Volume, by material and method

### Li7Sn3 (P21/m)
| source | value | notes |
|---|---|---|
| r2SCAN | 18.21 Å³/atom | calculated |
| PBE | 18.34 Å³/atom | calculated |
| lab | 18.36 Å³/atom | diffraction |

### PbVO2(SeO3)F (Pbca)
| source | value | notes |
|---|---|---|
| HSE06 | 14.93 Å³/atom | calculated |
| LDA | 13.51 Å³/atom | calculated |
| PBE0 | 14.89 Å³/atom | calculated |
| lab | 14.46 Å³/atom | 293 K, diffraction |

### Cs2Mo2O7 (P21/c)
| source | value | notes |
|---|---|---|
| r2SCAN+rVV10 | 16.71 Å³/atom | calculated |
| lab | 19.39 Å³/atom | 293 K, diffraction |

### KHSiO3 (Cmce)
| source | value | notes |
|---|---|---|
| r2SCAN | 12.98 Å³/atom | calculated |
| r2SCAN+rVV10 | 12.73 Å³/atom | calculated |
| lab | 13.10 Å³/atom | diffraction |

### NaCdAlF6 (Pnma)
| source | value | notes |
|---|---|---|
| r2SCAN | 12.48 Å³/atom | calculated |
| lab | 12.52 Å³/atom | diffraction |

### SmPdSn (Pnma)
| source | value | notes |
|---|---|---|
| r2SCAN | 22.86 Å³/atom | calculated |
| lab | 22.48 Å³/atom | diffraction |

### delafossite AgInO2 (R-3m)
| source | value | notes |
|---|---|---|
| PBE0 | 14.79 Å³/atom | calculated |
| PBE | 15.36 Å³/atom | calculated |
| HSE06 | 14.81 Å³/atom | calculated |
| lab | 14.63 Å³/atom | diffraction |

### Ag5Cu3HP4O16 (C2/c)
| source | value | notes |
|---|---|---|
| r2SCAN+U | 11.88 Å³/atom | calculated |
| r2SCAN | 11.88 Å³/atom | calculated |
| lab | 11.91 Å³/atom | 293 K, diffraction |